Calculated properties

elemental rhodium by r2SCAN+D3 → longitudinal speed of sound 6.43 km/s, transverse speed of sound 3.67 km/s, Debye temperature 507 K; vs experiment: longitudinal speed of sound 6190 m/s (fcc, 293 K), transverse speed of sound 3470 m/s, Debye temperature 480 K (0 K)
rock-salt europous oxide by RPBE → isotropic shear modulus 56.9 GPa, isotropic Young's modulus 140 GPa, isotropic Poisson's ratio 0.228, elastic constant C11 168 GPa, elastic constant C12 44.7 GPa, elastic constant C13 44.7 GPa; vs experiment: C11 190 GPa (ultrasonic velocity), C12 42.5 GPa (single crystal, 78 K, ultrasonic velocities)